Computed values

compound; symmetry; experimental value; method; remark; result
rocksalt HfN; Fm-3m; -; r2SCAN + SOC; not checked against measurements; "electron-phonon coupling constant λ 0.968; electron–phonon transport coupling parameter 1.35; ω_log 21.9 meV"
ordered Mg0.5Zn0.5Ag; Fm-3m; -; DFT-r2SCAN; not checked against measurements; "electron-phonon coupling constant λ 0.320; electron–phonon transport coupling parameter 0.329; ω_log 10.6 meV"
hexagonal NbSi2; -; -; RPBE; not checked against measurements; "electron-phonon coupling constant λ 0.377; transport e-ph coupling strength in the a direction, λtr,a 0.374; transport electron-phonon coupling strength λtr for current along c 0.341; ω_log 27.1 meV"
γ-TiAl; P4/mmm; -; RPBE; not checked against measurements; "electron-phonon coupling constant λ 0.395; transport e-ph coupling strength in the a direction, λtr,a 0.383; transport electron-phonon coupling strength λtr for current along c 0.646; ω_log 20.9 meV"
Ag3 Pt1; Pm-3m; -; r2SCAN + SOC; not checked against measurements; "electron-phonon coupling constant λ 0.123; electron–phonon transport coupling parameter 0.118; ω_log 11.3 meV"
NiAs-type CuSn; P63/mmc; -; DFT-r2SCAN; not checked against measurements; "electron-phonon coupling constant λ 0.349; transport e-ph coupling strength in the a direction, λtr,a 0.350; transport electron-phonon coupling strength λtr for current along c 0.374; ω_log 11.0 meV"
Cu4 Mg1 Y1; F-43m; -; DFT-PBEsol; not checked against measurements; "electron-phonon coupling constant λ 0.243; electron–phonon transport coupling parameter 0.244; ω_log 15.9 meV"
L12 ZrRh3; -; -; DFT-PBEsol; not checked against measurements; "electron-phonon coupling constant λ 0.390; electron–phonon transport coupling parameter 0.393; ω_log 19.1 meV"
Lu1 Os2; P63/mmc; electron–phonon coupling constant = 0.59 (hexagonal Laves C14, MgZn2-type, by McMillan's formula, heat capacity with McMillan inversion); DFT-r2SCAN; not checked against measurements; "electron-phonon coupling constant λ 1.22; transport e-ph coupling strength in the a direction, λtr,a 1.19; transport electron-phonon coupling strength λtr for current along c 1.17; ω_log 11.3 meV"
rocksalt SnAs; -; electron–phonon coupling constant = 0.7 (NaCl-type (rock salt), by McMillan's formula, heat capacity with McMillan formula); DFT-r2SCAN; "not checked against measurements; the phonons aren't converged"; "electron-phonon coupling constant λ 0.555; electron–phonon transport coupling parameter 0.644; ω_log 13.5 meV"
Hf2PbC; P63/mmc; -; DFT-PBEsol; not checked against measurements; "electron-phonon coupling constant λ 0.362; transport e-ph coupling strength in the a direction, λtr,a 0.386; transport electron-phonon coupling strength λtr for current along c 0.373; ω_log 15.9 meV"
Bi1 Pd1; P63/mmc; -; r2SCAN + SOC; not checked against measurements; "electron-phonon coupling constant λ 0.433; transport e-ph coupling strength in the a direction, λtr,a 0.425; transport electron-phonon coupling strength λtr for current along c 0.458; ω_log 8.22 meV"
CsCl-type RuSi; Pm-3m; -; RPBE; not checked against measurements; "electron-phonon coupling constant λ 0.157; electron–phonon transport coupling parameter 0.157; ω_log 18.3 meV"
L12 Al3Li; -; -; DFT-r2SCAN; not checked against measurements; "electron-phonon coupling constant λ 0.376; electron–phonon transport coupling parameter 0.341; ω_log 27.0 meV"
Ru2 Si1; Pnma; -; r2SCAN + SOC; not checked against measurements; "electron-phonon coupling constant λ 0.444; transport e-ph coupling strength in the a direction, λtr,a 0.437; λtr (∥ b) 0.452; transport electron-phonon coupling strength λtr for current along c 0.450; ω_log 19.3 meV"
B1 Lu1 Ni4; P6/mmm; -; DFT-r2SCAN; not checked against measurements; "electron-phonon coupling constant λ 0.240; transport e-ph coupling strength in the a direction, λtr,a 0.226; transport electron-phonon coupling strength λtr for current along c 0.243; ω_log 18.1 meV"
D019 MoRh3; P63/mmc; -; RPBE; not checked against measurements; "electron-phonon coupling constant λ 0.441; transport e-ph coupling strength in the a direction, λtr,a 0.419; transport electron-phonon coupling strength λtr for current along c 0.436; ω_log 20.1 meV"
Pt2 Si1; I4/mmm; -; RPBE; not checked against measurements; "electron-phonon coupling constant λ 0.261; transport e-ph coupling strength in the a direction, λtr,a 0.172; transport electron-phonon coupling strength λtr for current along c 0.356; ω_log 11.4 meV"
Heusler Ni2HfAl; Fm-3m; -; DFT-PBEsol; not checked against measurements; "electron-phonon coupling constant λ 0.672; electron–phonon transport coupling parameter 0.739; ω_log 10.3 meV"
Heusler LuCu2In; -; -; RPBE; not checked against measurements; "electron-phonon coupling constant λ 0.329; electron–phonon transport coupling parameter 0.349; ω_log 9.96 meV"
Pd1 Y1; Cmcm; -; r2SCAN + SOC; not checked against measurements; "electron-phonon coupling constant λ 0.290; transport e-ph coupling strength in the a direction, λtr,a 0.297; λtr (∥ b) 0.303; transport electron-phonon coupling strength λtr for current along c 0.299; ω_log 11.0 meV"
TaPd2; Immm; -; DFT-r2SCAN; "not checked against measurements; the phonons aren't converged"; "electron-phonon coupling constant λ 0.522; transport e-ph coupling strength in the a direction, λtr,a 0.650; λtr (∥ b) 0.445; transport electron-phonon coupling strength λtr for current along c 0.437; ω_log 11.0 meV"
Cd2 Lu1; P6/mmm; -; RPBE; "not checked against measurements; the phonons aren't converged; the lattice has imaginary phonons at 295 K in one or more functionals"; "electron-phonon coupling constant λ 0.443; transport e-ph coupling strength in the a direction, λtr,a 0.437; transport electron-phonon coupling strength λtr for current along c 0.581; ω_log 7.80 meV"
HfCo2Si2; I4/mmm; -; DFT-PBEsol; not checked against measurements; "electron-phonon coupling constant λ 0.218; transport e-ph coupling strength in the a direction, λtr,a 0.244; transport electron-phonon coupling strength λtr for current along c 0.228; ω_log 21.2 meV"